Calculated properties

DFT-r2SCAN predicts that Cd2KAs2 [P-3m1] has a volume of 28 Å³ per atom.

DFT-r2SCAN predicts that Au [P63/mmc] has a volume of 18 Å³ per atom. Measurements on Au (Fm-3m) find a volume of 16.88 Å³/atom (293 K, diffraction).

r2SCAN+rVV10 predicts that YCsSe2 [P63/mmc] has a volume of 32 Å³ per atom.

DFT-r2SCAN gives Ni2La3B2N3 [I4/mmm] a volume of 14 Å³ per atom. In the lab, it shows a volume of 14.38 Å³/atom (diffraction).

DFT-r2SCAN predicts that TiHfO4 [Cmm2] has a volume of 12 Å³ per atom.

r2SCAN+rVV10 gives CaI2 [R-3m] a volume of 40 Å³ per atom.

DFT-PBE gives RuLa2 [I4/mcm] a volume of 28 Å³ per atom.

DFT-r2SCAN gives Ga2ReGe [P42/mnm] a volume of 18 Å³ per atom.

HSE06+D3 predicts that BeThAsN [R-3m] has a volume of 17 Å³ per atom.

r2SCAN+rVV10 gives Na3YIBr5 [Fdd2] a volume of 32 Å³ per atom.

DFT-r2SCAN gives Al5Y2C5 [R3m] a volume of 13 Å³ per atom.

DFT-r2SCAN gives W2As3 [C2/m] a volume of 17 Å³ per atom.

rev-vdW-DF2 predicts that BiAc2I2 [P-3m1] has a volume of 43 Å³ per atom.

DFT-r2SCAN predicts that Ir2BeSi [Fm-3m] has a volume of 12 Å³ per atom.

DFT-r2SCAN predicts that CuLa2KTe4 [P2/m] has a volume of 35 Å³ per atom.

DFT-PBE predicts that rock-salt HfN [Fm-3m] has a volume of 12 Å³ per atom. Measurements on it find a volume of 11.53 Å³/atom (diffraction).

DFT-r2SCAN predicts that ZrZnSb2O8 [P2] has a volume of 12 Å³ per atom.

r2SCAN+rVV10 predicts that AuPb2Br5 [P21/c] has a volume of 31 Å³ per atom.

rev-vdW-DF2 gives TaCsO3 [R-3] a volume of 18 Å³ per atom.

DFT-r2SCAN gives Pt6LaB2 [P6/mmm] a volume of 17 Å³ per atom.

DFT-r2SCAN predicts that CsCl-type HgMg has a volume of 21 Å³ per atom. Experiment gives it a volume of 20.35 Å³/atom (diffraction).

r2SCAN+rVV10 gives Zr3Cd2Te8 [R-3m] (spin-paired calculation) a volume of 33 Å³ per atom.

r2SCAN+rVV10 predicts that InPtLa [P-62m] has a volume of 24 Å³ per atom.

DFT-r2SCAN gives NiNa2H6 [Fm-3m] a volume of 10 Å³ per atom.